Simulation summary

formula	space group	system	method	remark	result	observed
francium potassium niobium oxide (FrK₂NbO₄)	I-42m	-	PBEsol	-	electron band mass 0.51 m_0	-
titanium aluminum nitride (Ti₇AlN₂)	Fm-3m	-	r2SCAN	-	electronic density of states near the Fermi level (within about 0.2 eV) 0.997 states/eV per atom; VRH shear modulus G 76.79 GPa; Hill Young's modulus E_H 200.5 GPa; C11 265.6 GPa; C12 124.8 GPa; C44 81.37 GPa	-
nickel gallium phosphide (Ni₅GaP)	P4/mmm	(100) biaxial strain, ε = -1%	HSE06	-	calculated VBM–CBM gap 0.00 eV	-
Ge₄SSe₂Te	R3m	-	PBEsol	doubtful: it relaxed to a cell whose proportions differ from the given one's by over 8%	electron band mass 0.14 m_0	-
hafnium molybdenum germanide (Hf₄MoGe₃)	I4/mcm	-	PBEsol	-	E_f -0.67 eV per atom	-
MnFeCo₂Ni₄ intermetallic	Pmm2	(001) biaxial strain, ε = -3%	r2SCAN	-	calculated VBM–CBM gap 0.00 eV	-
ruthenium gallium chloride (RuGaCl₆)	R-3	-	SevenNet-l3i5 (machine-learned potential)	-	bulk modulus B 38 GPa	-
BaAu₂Pb₂ intermetallic	P2₁/m	-	PBEsol	-	E_f -0.47 eV per atom	-
zirconium titanium molybdenum silicide (Zr₂TiMoSi₄)	Pm	-	rev-vdW-DF2	doubtful: it includes the strain energy of another functional's geometry	E_f -0.67 eV per atom	-
Na₂KAsO₄	I-42m	-	PBEsol	-	VRH shear modulus G 20.78 GPa; Hill Young's modulus E_H 53.85 GPa; polycrystalline Poisson's ratio ν (Hill average) 0.296; polycrystalline longitudinal elastic wave velocity v_l 4.821 km s⁻¹; polycrystalline transverse sound velocity 2.597 km s⁻¹	-
Cs2LuScS4	R-3m	-	PBEsol	-	hole effective mass (harmonic mean over directions) 0.512 m_0; VRH shear modulus G 30.41 GPa; Hill Young's modulus E_H 75.59 GPa; C11 88.85 GPa; C12 24.76 GPa	-
1T-SnSe2	P-3m1	-0.75% biaxial strain in the (10-10) plane	LDA	-	calculated VBM–CBM gap 0.52 eV	unstrained SnSe2 (P-3m1): band gap 1.23 eV (piezoreflectance and absorption)